Computed values

Formula	Space group	measured	Method	Result
BaSn3	R-3m	BaSn3 (P63/mmc): band gap = 0 eV (metallic, no gap)	r²SCAN	computed band gap with spin-orbit coupling 0.00 eV
Sc6Mg5Al	Cmmm, no. 65	-	r²SCAN	permittivity at 633 nm (ε1) -4.8; permittivity at 633 nm (ε2) 19